{"compound": "TiZn3", "space_group": "P4/mmm, No. 123", "method": "DFT-PBEsol", "resistivity from phonons at 300 K (in the basal plane) [μΩ cm]": 10.55, "resistivity from phonons at 300 K (along c) [μΩ cm]": 16.59, "electron-phonon coupling constant λ": 0.287, "electrons' mean free path at 300 K [nm]": 9.024}
{"compound": "HfZrNbN2", "space_group": "R3m, No. 160", "method": "DFT-r2SCAN", "resistivity from phonons at 300 K (in the basal plane) [μΩ cm]": 42.91, "resistivity from phonons at 300 K (along c) [μΩ cm]": 16.73, "electron-phonon coupling constant λ": 0.605, "electrons' mean free path at 300 K [nm]": 4.797}
{"compound": "Ag", "space_group": "R-3m, No. 166", "method": "DFT-r2SCAN", "resistivity from phonons at 300 K (in the basal plane) [μΩ cm]": 2.048, "resistivity from phonons at 300 K (along c) [μΩ cm]": 1.974, "electron-phonon coupling constant λ": 0.156, "electrons' mean free path at 300 K [nm]": 43.92, "measured": "Ag (Fm-3m): resistivity = 1.6 μΩ cm (300 K), electron–phonon coupling constant = 0.11 (tunnelling); Ag (cubic, Fm-3m): resistivity = 1.59 μΩ cm (293 K)"}
{"compound": "BaSrAgZn", "space_group": "R3m, No. 160", "method": "DFT-r2SCAN", "resistivity from phonons at 300 K (in the basal plane) [μΩ cm]": 36.64, "resistivity from phonons at 300 K (along c) [μΩ cm]": 40.26, "electron-phonon coupling constant λ": 0.382, "electrons' mean free path at 300 K [nm]": 5.828}
{"compound": "AlB2-type ZrB2", "method": "DFT-r2SCAN", "resistivity from phonons at 300 K (in the basal plane) [μΩ cm]": 4.863, "electron-phonon coupling constant λ": 0.126, "electrons' mean free path at 300 K [nm]": 46.85, "measured": "resistivity = 9.2 μΩ cm (298 K)"}
{"compound": "PtCu5", "space_group": "P4/mmm, No. 123", "method": "DFT-r2SCAN", "resistivity from phonons at 300 K (in the basal plane) [μΩ cm]": 3.449, "resistivity from phonons at 300 K (along c) [μΩ cm]": 3.306, "electron-phonon coupling constant λ": 0.163, "electrons' mean free path at 300 K [nm]": 26.75}
{"compound": "SrGa2", "space_group": "P6/mmm, No. 191", "system": "on the lattice of LaGa2", "method": "DFT-r2SCAN", "resistivity from phonons at 300 K (in the basal plane) [μΩ cm]": 28.66, "resistivity from phonons at 300 K (along c) [μΩ cm]": 52.05, "electron-phonon coupling constant λ": 0.412, "electrons' mean free path at 300 K [nm]": 6.423}
{"compound": "WIrCu", "space_group": "P4/nmm, No. 129", "system": "on the lattice of RuIrCu", "method": "DFT-r2SCAN", "resistivity from phonons at 300 K (in the basal plane) [μΩ cm]": 9.950, "resistivity from phonons at 300 K (along c) [μΩ cm]": 24.84, "electron-phonon coupling constant λ": 0.395, "electrons' mean free path at 300 K [nm]": 6.512}
{"compound": "hcp Ti", "method": "DFT-PBEsol", "resistivity from phonons at 300 K (in the basal plane) [μΩ cm]": 51.95, "resistivity from phonons at 300 K (along c) [μΩ cm]": 49.80, "electron-phonon coupling constant λ": 0.634, "electrons' mean free path at 300 K [nm]": 2.541, "measured": "resistivity = 45.35 μΩ cm (single crystal, in the basal plane, 273 K), resistivity = 48 μΩ cm (single crystal, along c, 273 K), electron–phonon coupling constant = 0.38 (hcp)"}
{"compound": "Ca3ZnAg2", "space_group": "P4/mmm, No. 123", "method": "DFT-r2SCAN", "resistivity from phonons at 300 K (in the basal plane) [μΩ cm]": 17.72, "resistivity from phonons at 300 K (along c) [μΩ cm]": 16.00, "electron-phonon coupling constant λ": 0.492, "electrons' mean free path at 300 K [nm]": 6.866}
{"compound": "IrRuO4", "space_group": "P-421m, No. 113", "system": "2 + 2 superlattice", "method": "DFT-r2SCAN", "resistivity from phonons at 300 K (in the basal plane) [μΩ cm]": 12.21, "resistivity from phonons at 300 K (along c) [μΩ cm]": 25.52, "electron-phonon coupling constant λ": 0.220, "electrons' mean free path at 300 K [nm]": 11.13}
{"compound": "BaRhSnGe2", "space_group": "I4mm, No. 107", "system": "on the lattice of BaNiSnGe2", "method": "DFT-r2SCAN", "resistivity from phonons at 300 K (in the basal plane) [μΩ cm]": 22.79, "resistivity from phonons at 300 K (along c) [μΩ cm]": 19.72, "electron-phonon coupling constant λ": 0.348, "electrons' mean free path at 300 K [nm]": 10.24}
{"compound": "Ta2Nb3VN6", "space_group": "P-6m2, No. 187", "method": "DFT-r2SCAN", "resistivity from phonons at 300 K (in the basal plane) [μΩ cm]": 28.59, "resistivity from phonons at 300 K (along c) [μΩ cm]": 30.04, "electron-phonon coupling constant λ": 0.218, "electrons' mean free path at 300 K [nm]": 9.591}
{"compound": "LaNiGa3", "space_group": "I4mm", "method": "DFT-r2SCAN", "resistivity from phonons at 300 K (in the basal plane) [μΩ cm]": 21.53, "resistivity from phonons at 300 K (along c) [μΩ cm]": 26.95, "electron-phonon coupling constant λ": 0.470, "electrons' mean free path at 300 K [nm]": 6.385}
{"compound": "HfNi2Ge", "space_group": "P63/mmc, No. 194", "method": "DFT-r2SCAN", "resistivity from phonons at 300 K (in the basal plane) [μΩ cm]": 21.55, "resistivity from phonons at 300 K (along c) [μΩ cm]": 86.43, "electron-phonon coupling constant λ": 0.417, "electrons' mean free path at 300 K [nm]": 6.320}
{"compound": "ScTiSnN", "space_group": "P63mc, No. 186", "method": "DFT-r2SCAN", "resistivity from phonons at 300 K (in the basal plane) [μΩ cm]": 15.41, "resistivity from phonons at 300 K (along c) [μΩ cm]": 51.66, "electron-phonon coupling constant λ": 0.372, "electrons' mean free path at 300 K [nm]": 6.818}
{"compound": "Ta4ZrVN6", "space_group": "P-6, No. 174", "system": "on the lattice of Ta4NbVN6", "method": "DFT-PBEsol", "resistivity from phonons at 300 K (in the basal plane) [μΩ cm]": 20.28, "resistivity from phonons at 300 K (along c) [μΩ cm]": 16.51, "electron-phonon coupling constant λ": 0.224, "electrons' mean free path at 300 K [nm]": 15.70}
{"compound": "ordered LaTe0.5S0.5", "space_group": "P63/mmc, No. 194", "method": "DFT-PBEsol", "remark": "doubtful", "resistivity from phonons at 300 K (in the basal plane) [μΩ cm]": 25.78, "resistivity from phonons at 300 K (along c) [μΩ cm]": 112.7, "electron-phonon coupling constant λ": 0.129, "electrons' mean free path at 300 K [nm]": 14.88}
{"compound": "LaCuAl5", "space_group": "P4/mmm, No. 123", "method": "DFT-r2SCAN", "resistivity from phonons at 300 K (in the basal plane) [μΩ cm]": 17.96, "resistivity from phonons at 300 K (along c) [μΩ cm]": 31.39, "electron-phonon coupling constant λ": 0.471, "electrons' mean free path at 300 K [nm]": 7.962}
{"compound": "Ca4AuGa", "space_group": "P4/mmm, No. 123", "system": "on the lattice of Sr4AuGa", "method": "DFT-PBEsol", "resistivity from phonons at 300 K (in the basal plane) [μΩ cm]": 33.78, "resistivity from phonons at 300 K (along c) [μΩ cm]": 33.00, "electron-phonon coupling constant λ": 0.328, "electrons' mean free path at 300 K [nm]": 7.519}
{"compound": "BaSr2Mg", "space_group": "P4mm, No. 99", "system": "on the lattice of BaSr2Zn", "method": "DFT-PBEsol", "resistivity from phonons at 300 K (in the basal plane) [μΩ cm]": 53.63, "resistivity from phonons at 300 K (along c) [μΩ cm]": 99.03, "electron-phonon coupling constant λ": 0.376, "electrons' mean free path at 300 K [nm]": 4.521}
{"compound": "MgPt6Sn", "space_group": "P4/mmm", "system": "on the lattice of MgPt6Al", "method": "DFT-PBEsol", "resistivity from phonons at 300 K (in the basal plane) [μΩ cm]": 21.19, "resistivity from phonons at 300 K (along c) [μΩ cm]": 21.16, "electron-phonon coupling constant λ": 0.366, "electrons' mean free path at 300 K [nm]": 5.776}
{"compound": "Zr2PdCu3Al2", "space_group": "P3m1, No. 156", "method": "DFT-r2SCAN", "resistivity from phonons at 300 K (in the basal plane) [μΩ cm]": 21.99, "resistivity from phonons at 300 K (along c) [μΩ cm]": 69.97, "electron-phonon coupling constant λ": 0.217, "electrons' mean free path at 300 K [nm]": 8.634}
{"compound": "TiIrAl5", "space_group": "P4/mmm, No. 123", "method": "DFT-r2SCAN", "resistivity from phonons at 300 K (in the basal plane) [μΩ cm]": 18.10, "resistivity from phonons at 300 K (along c) [μΩ cm]": 21.36, "electron-phonon coupling constant λ": 0.435, "electrons' mean free path at 300 K [nm]": 8.052}